DFT results

compound & symmetry & case & method & remark & result & expt. \\
\hline
MgCd3Se2S2 & Cmm2 & - & DFT (LDA) & - & average electron effective mass 0.12 m₀ & - \\
γ′-TiCo₃ & - & under biaxial strain of +1.2% in the (110) plane & WC & - & average DOS within approximately ±0.2 eV of the Fermi level 1.194 states/eV per atom; mean Fermi speed 2.330 10⁵ m/s; electron spin polarization in an energy window around EF -67.26 %; maximum local spin moment 1.099 μB & - \\
HgBeS₂ & Cm, no. 8 & - & PET-OMat-S (machine-learned potential) & - & V/N 19.7 Å³ per atom & - \\
AgCuIn₂Se₂Te₂ & C2, no. 5 & - & optPBE-vdW & - & ΔHf -0.32 eV per atom & - \\
BaMg₂O₃ & Immm, no. 71 & under 12 GPa & DFT-PBEsol & - & softest optical mode frequency at q = 0 (negative if unstable) 132.8 cm-1; mean electronic dielectric constant ε∞ 3.890; direction-averaged n(0) 1.972 & - \\
Pd2AgGa & P4/mmm & - & DFT-r2SCAN & - & phonon-limited basal-plane resistivity at 300 K 5.941 μΩ·cm; phonon contribution to the c-axis resistivity at 300 K 3.987 μΩ·cm; electron-phonon coupling strength λ 0.196; 300 K electron mean free path 24.37 nm & - \\
KBiSe2 & R3m & at 3 GPa & DFT-PBEsol & - & softest optical mode frequency at q = 0 (negative if unstable) 78.67 cm-1; mean electronic dielectric constant ε∞ 9.386; direction-averaged n(0) 3.064 & - \\
HgZn₇S₈ & P3m1, no. 156 & - & r2SCAN+D4 & - & calculated smallest valence-to-conduction band gap at the same k-point 1.422 eV & - \\
ZnCN2 & R-3m & -2.4% biaxial strain in the (11-20) plane, other dimensions held & DFT-HSE06 & - & calculated VBM–CBM gap 3.40 eV & unstrained ZnCN2 (I-42d): band gap = 4.32 eV (indirect gap) \\
LiRhS₂ & P-3m1, no. 164 & - & DFT-r2SCAN & doubtful: two programs disagree under PBEsol & directionally averaged lattice thermal conductivity κL at 300 K 11.07 W/(m K); lattice thermal conductivity perpendicular to the c axis at 300 K 15.62 W/(m K); c-axis κ_lat at 300 K 1.963 W/(m K); lattice thermal conductivity (κxx + κyy + κzz)/3 at 300 K with one isotope per element 11.21 W/(m K) & - \\
Au3Ag2In & P-6m2 & - & MS-PBEl & - & average DOS within approximately ±0.2 eV of the Fermi level 0.269 states/eV per atom & - \\
MgCd₃Te₄ & P-43m, no. 215 & - & DFT-r2SCAN & - & ΔHf -0.69 eV per atom & - \\
Ni6Zn2C & Fm-3m & - & LDA (VWN) & - & average DOS within approximately ±0.2 eV of the Fermi level 0.197 states/eV per atom & - \\
Ruddlesden-Popper Ba₂ZrO₄ & I4/mmm, no. 139 & - & DFT (LDA) & - & V/N 16.3 Å³ per atom & volume = 17.16 Å³/atom (diffraction) \\
La₂PBr₂ & C2/m, no. 12 & - & vdW-DF-cx & - & V/N 31.0 Å³ per atom & - \\
Ru2CuAl & Pmmm & - & DFT (LDA) & - & ΔHf -0.05 eV per atom & - \\
FeN4 & P-1 & -2% biaxial strain in the (001) plane & PET-OMat-S (machine-learned potential) & - & V/N 7.2 Å³ per atom & - \\
AgCdAsS₄ & I-4, no. 82 & at the lattice parameters of AgZnAsS₄ & DFT-r2SCAN & - & softest optical mode frequency at q = 0 (negative if unstable) 47.54 cm-1; mean electronic dielectric constant ε∞ 6.903; direction-averaged n(0) 2.627 & - \\
Ba₂Br₅ & Ibam, no. 72 & - & DFT-r2SCAN & - & softest optical mode frequency at q = 0 (negative if unstable) 38.79 cm-1 & - \\
PtAg₃ & Pm-3m, no. 221 & ε = +2% along [001], all other strain components zero & HISS & - & softest optical mode frequency at q = 0 (negative if unstable) 106.5 cm-1 & - \\
MgSnCl6 & R-3 & - & PET-MAD-S 1.6 (machine-learned potential) & - & ΔHf -1.46 eV per atom & - \\
HfVC & Pmn21 & - & DFT-r2SCAN & - & bulk resistivity at room temperature 59.9 μΩ·cm & - \\
Zr₂Cd & P6₃/mmc, no. 194 & - & DFT-r2SCAN & - & average DOS within approximately ±0.2 eV of the Fermi level 1.465 states/eV per atom; Drude ħω_p (rms average over x, y and z) 3.354 eV; in-plane Drude plasma frequency 2.922 eV; intraband plasma energy for polarisation parallel to the c axis 4.084 eV; direction-averaged ρλ 11.96 10⁻¹⁶ Ω m²; ρλ perpendicular to the c-axis 15.16 10⁻¹⁶ Ω m² & - \\
Sc₂RuPd & P4/mmm, no. 123 & - & DFT-HSE06 & - & average DOS within approximately ±0.2 eV of the Fermi level 0.213 states/eV per atom; isotropic shear modulus μ (Hill approximation) 70.61 GPa; polycrystalline Young's modulus (Hill) 180.6 GPa; elastic constant C11 265.2 GPa; elastic constant C12 74.52 GPa; elastic constant C13 73.94 GPa & - \\
V₄MoAl & P4/mmm, no. 123 & - & HISS & - & average DOS within approximately ±0.2 eV of the Fermi level 0.536 states/eV per atom; elastic constant C11 329.9 GPa; elastic constant C12 149.1 GPa; elastic constant C13 136.7 GPa; elastic constant C33 324.8 GPa; elastic constant C44 -36.32 GPa & - \\
S & C222₁, no. 20 & under biaxial strain of -0.75% in the (001) plane & rev-vdW-DF2 & - & E_strain 0.508 meV atom⁻¹; direction-averaged in-plane stress σip (positive for tension) -0.207 GPa & - \\
GaAlBAs₃ & P3m1, no. 156 & under 10 GPa & r2SCAN+D3(BJ) & - & V/N 17.9 Å³ per atom & - \\
TiNbAl₄ & Amm2, no. 38 & - & HSE12 & - & average DOS within approximately ±0.2 eV of the Fermi level 0.287 states/eV per atom & - \\
YInN2 & I41/amd & - & DFT-PBEsol & - & bulk modulus B 169 GPa & - \\
CuPdAu7 & P312 & - & DFT-PBEsol & - & V/N 16.2 Å³ per atom & - \\
CuGaSn & F-43m & - & SevenNet-l3i5 (machine-learned potential) & - & ΔHf -0.01 eV per atom & - \\
AuSnBi & F-43m & - & DFT-PBEsol & - & average DOS within approximately ±0.2 eV of the Fermi level 0.377 states/eV per atom; mean Fermi speed 7.637 10⁵ m/s & - \\